Simulation summary

When orthorhombic TaTi3SiC2 in #63 is calculated with PET-MAD-S 1.6 (machine-learned potential), the volume is 12.8 Å³ per atom. We ran DFT-r2SCAN on trigonal BaHfV2O8 in #164 and found that its volume is 16.5 Å³ per atom. We ran rev-vdW-DF2 on monoclinic ZrTeSe2 in #6 and found that its volume is 25.4 Å³ per atom. We ran r2SCAN+rVV10+SOC on tetragonal TiAu4 in #87 (-1% isotropic strain within the (001) plane) and found that its volume is 16.5 Å³ per atom. When C24H18N6 in P-1 is calculated with r2SCAN+D3(BJ), the volume is 9.7 Å³ per atom. Experimentally, it has a volume of 10.20 Å³/atom (298 K, diffraction). When monoclinic TiMnO4 in #14 (+2% isotropic strain within the (001) plane) is calculated with DFT-r2SCAN, the volume is 10.1 Å³ per atom. When orthorhombic SiH3Br in #36 is calculated with PBEsol+D3(BJ), the volume is 14.8 Å³ per atom. We ran DFT-r2SCAN on triclinic Ti8FeCo3In4 in #1 (P = 12 GPa) and found that its volume is 15.3 Å³ per atom.